DFT results

Task: estimate the EAM (force field) result for auricupride (Cu3Au).
Answer: G_VRH 24.35 GPa, modulus of elasticity (Hill average) 67.80 GPa, C11 116.3 GPa, C12 98.70 GPa, C44 46.64 GPa and Poisson's ratio (Voigt–Reuss–Hill average) 0.392
As measured, Cu3Au (Pm-3m) has a C11 of 187 GPa (L1_2, single crystal, 298 K), a C12 of 138.3 GPa (fcc, single crystal, ordered) and a C44 of 66.3 GPa (single crystal). As measured, Cu3Au (fcc, Fm-3m) has a Young's modulus of 114.74 GPa (polycrystal).

Q: What does r²SCAN+D3(BJ) give for Sb4S3Te3 (C2/m) (+2% biaxial strain in the (001) plane)?
A: The atomic volume is 30.0 Å³/atom.

Q: What does PBE+U give for Na2Co2SO6 (P-1)?
A: The a is 5.038 Å, the b lattice parameter is 5.051 Å and the cell length c is 5.701 Å.

Task: estimate the PET-OMat-S (machine-learned potential) result for Cu12Sn3Sb (Pmm2).
Answer: enthalpy of formation 0.02 eV atom⁻¹

Task: estimate the r²SCAN result for a free-standing 2D crystal of GaSe (gallium selenide).
Answer: electron effective mass m* 0.17 m_e

Q: What does GGA-PBEsol give for CrFeAl2Ge2 (P-4m2) (+3% equibiaxial strain in (100))?
A: The magnetic moment per atom is 0.50 Bohr magnetons per atom.

Q: What does HSE06@PBE give for CaH12O6Br2 (P321) (+1% uniaxial strain along [0001])?
A: The calculated direct band gap is 5.519 eV.

Task: estimate the GGA-PBEsol result for In5PAs4 (I-4) (+1% biaxial strain in the (001) plane).
Answer: atomic volume 27.8 Å³/atom

Task: estimate the r²SCAN result for Rb2CaH4 (I4/mmm) (-3% equibiaxial strain in (110)).
Answer: atomic volume 20.3 Å³/atom
Experiment gives unstrained Rb2CaH4 (I4/mmm) a volume of 21.43 Å³/atom (diffraction).

Task: estimate the optB86b-vdW result for rocksalt titanium carbide (Fm-3m).
Answer: atomic volume 10.1 Å³/atom
Experimentally, it has a volume of 10.13 Å³/atom (diffraction).

Q: What does optB88-vdW give for CdSn2GeO4 (Cm)?
A: The calculated direct band gap is 0.748 eV.

Task: estimate the PBE+D3(BJ) result for Mo3ReS8 (Pmm2) (+1.5% [100] uniaxial strain).
Answer: a 3.179 Å, b lattice parameter 11.99 Å, cell length c 5.431 Å, ρ_calc 5.857 g/cm^3, nearest-neighbor distance averaged over all atoms 2.391 Å and shortest bond length from Mo to its first coordination sphere 2.396 Å

Q: What does rev-vdW-DF2 give for SbNbCl4I4 (Pmmm)?
A: The atomic volume is 31.8 Å³/atom.

Task: estimate the GGA-PBEsol result for Sn4GeSeTe4 (R3m).
Answer: atomic volume 29.1 Å³/atom

Q: What does GGA-PBEsol give for Ru (ruthenium) (remark: without LO-TO splitting)?
A: The highest optical phonon frequency at Γ is 268 cm-1.

Task: estimate the RPBE result for Hf2Ta3C5 (R-3m) (-1% [1-100] uniaxial strain).
Answer: calculated band gap 0.00 eV

Q: What does GW (G₀W₀@PBE) give for cubic perovskite yttrium orthoaluminate?
A: The calculated band gap is 4.57 eV.

Q: What does GGA-PBE give for Pd3Bi2Se2 (C2/m) (biaxially strained by +2% in the (100) plane, cell otherwise fixed)?
A: The nearest-neighbor distance averaged over all atoms is 2.609 Å, the shortest bond length from Se to its first coordination sphere is 2.488 Å and the maximum distance from Se to its first-shell neighbors is 2.489 Å.

Task: estimate the PET-MAD-S 1.6 (machine-learned potential) result for Hg6SSe5 (P3m1).
Answer: C44 12.39 GPa, Poisson's ratio (Voigt–Reuss–Hill average) 0.363, polycrystalline P-wave velocity 2.940 km/s, v_t (polycrystal) 1.364 km/s and Debye temperature derived from elastic moduli 148.6 K

Q: What does PBEsol+D3 give for rocksalt strontium telluride (Fm-3m)?
A: The atomic volume is 35.4 Å³/atom.

Q: What does LDA give for Ba6ZrSnO2 (P4/mmm) (+2% [001] uniaxial strain)?
A: The mean lateral strain ε_lat is -0.459 %.

Q: What does SevenNet-l3i5 (machine-learned potential) give for WRe (Cmmm) (-2% equibiaxial strain in (100))?
A: The E_strain is 7.195 meV/atom and the mean in-plane normal stress in the tension-positive convention is -3.441 GPa.

Task: estimate the GGA-PBEsol result for NaCl-type gallium nitride.
Answer: atomic volume 9.4 Å³/atom
In the lab, GaN (P63mc) shows a volume of 11.52 Å³/atom (diffraction).

Q: What does GGA-PBEsol give for ordered Mg0.4Cd0.2Zn0.4Se (Imm2)?
A: The v_t (polycrystal) is 2.044 km/s and the Debye temperature derived from elastic moduli is 234.0 K.

Q: What does HSE06@PBE give for 2H-WS2 (P63/mmc) (+1.5% biaxial strain in the (0001) plane)?
A: The calculated band gap is 1.40 eV.
Experimentally, unstrained WS2 (2H, P63/mmc) has a band gap of 1.4 eV (bulk, indirect).

Q: What does GGA-PBEsol give for CaMgF4 (Cmcm) (remark: doubtful: it includes the strain energy of another functional's geometry)?
A: The ΔE relative to Pmn21 is -11.79 meV/atom.

Task: estimate the GGA-PBEsol result for ordered IrNiSi0.5Ge1.5 (Pm) (+1% equibiaxial strain in (001)).
Answer: DOS within ~0.2 eV of E_F 0.315 states/eV per atom, E_strain 2.332 meV/atom and mean in-plane normal stress in the tension-positive convention 2.775 GPa

Q: What does rVV10 give for ordered AlTe0.5Se0.5 (R3m) (remark: without LO-TO splitting)?
A: The highest optical phonon frequency at Γ is 426 cm-1.

Task: estimate the SevenNet-0 (machine-learned potential) result for GaAl2BN4 (Pm).
Answer: atomic volume 9.6 Å³/atom

Task: estimate the rev-vdW-DF2 result for ordered Sn0.5Ge0.5Se (Cmc21) (+1.6% equibiaxial strain in (100)).
Answer: atomic volume 26.5 Å³/atom

Task: estimate the PET-OMat-S (machine-learned potential) result for ordered Si3.5Ge0.5C3 (Imm2) (+0.8% [001] uniaxial strain).
Answer: atomic volume 11.6 Å³/atom

Q: What does GGA-PBE give for Ca2SnTeO6 (C2/m)?
A: The a is 9.976 Å, the b lattice parameter is 5.841 Å, the cell length c is 5.752 Å, the ρ_calc is 5.087 g/cm^3, the nearest-neighbor distance averaged over all atoms is 2.156 Å and the interaxial angle β in the conventional cell is 124.6 °.